α-SnO (P4/nmm): calculated and measured properties

Lattice constant a: calculated: PBE0 3.799 Å; DFT-HSE06 3.8 Å; DFT (LDA) 3.767 Å; vdW-DF3-opt2 3.837 Å; r2SCANh 3.793 Å; r2SCAN+D3(BJ) 3.8 Å; DFT-r2SCAN 3.808 Å; DFT-PBE 3.867 Å; DFT-PBEsol 3.805 Å; r2SCAN0 3.771 Å; PBE+D3(BJ) 3.838 Å; vdW-DF2 3.96 Å; r2SCAN+D4 3.799 Å; HSE06+D3 3.757 Å | measured: 3.802 Å (litharge type (B10), 299 K)
Formation energy: calculated: r2SCAN0 -1.292 eV/atom; DFT (LDA) -1.507 eV/atom; DFT-PBEsol -1.324 eV/atom; vdW-DF3-opt2 -1.43 eV/atom; optB88-vdW -1.46 eV/atom; LAK -1.376 eV/atom; PBE+D3 -1.219 eV/atom; vdW-DF2 -1.479 eV/atom; r2SCAN+U+rVV10 -1.452 eV/atom; PBE0 -1.224 eV/atom; rVV10 -1.444 eV/atom; revPBE -1.142 eV/atom; DFT-PBE -1.261 eV/atom; RPBE -1.136 eV/atom | measured: -286.2 kJ/mol, or -1.483 eV/atom (formation enthalpy, 298 K)
Lattice constant c: calculated: HSEsol 4.81 Å; PBE0 5.029 Å; PBE+D3(BJ) 4.747 Å; DFT-PBEsol 4.749 Å; r2SCAN+rVV10 4.757 Å; DFT-HSE06 5.021 Å; vdW-DF2 5.512 Å; SCAN 4.883 Å; r2SCANh 4.96 Å; DFT-r2SCAN 4.945 Å; optB88-vdW 4.931 Å; DFT-PBE 5.074 Å; RPBE 5.768 Å; DFT (LDA) 4.656 Å | measured: 4.894 Å (296 K, diffraction)
Density: calculated: PBE0 6.16 g/cm³; r2SCANh 6.27 g/cm³; r2SCAN+U+rVV10 6.52 g/cm³; r2SCAN+U 6.25 g/cm³; DFT-r2SCAN 6.25 g/cm³; rev-vdW-DF2 6.243 g/cm³; DFT-HSE06 6.17 g/cm³; vdW-DF-cx 6.5 g/cm³; DFT-PBE 5.9 g/cm³; r2SCAN+D3(BJ) 6.496 g/cm³; r2SCAN0 6.32 g/cm³; DFT-PBEsol 6.51 g/cm³; vdW-DF3-opt2 6.27 g/cm³; HSE06+D3 6.81 g/cm³ | measured: 6.4 g/cm³ (tetragonal, PbO (red) type, X-ray); 6.446 g/cm³ (tetragonal, 273 K); 6.53 g/cm³ (specific gravity)
Band gap: calculated: HSE12s 0.16 eV; DFT-HSE06 0.44 eV; revPBE+D3(BJ) 0.00 eV; r2SCAN+D4 0.14 eV; DFT-r2SCAN 0.37 eV; DFT-PBE 0.50 eV; revPBE+D3 0.00 eV; r2SCAN+rVV10, corrected for spin-orbit coupling 0.00 eV; rev-vdW-DF2 0.21 eV; DFT-PBEsol 0.00 eV; PBE0 1.40 eV; GW (G₀W₀@HSE06) 0.77 eV; DFT (LDA) 0.19 eV; vdW-DF3-opt2 0.21 eV | measured: 0.7 eV (indirect, optical absorption)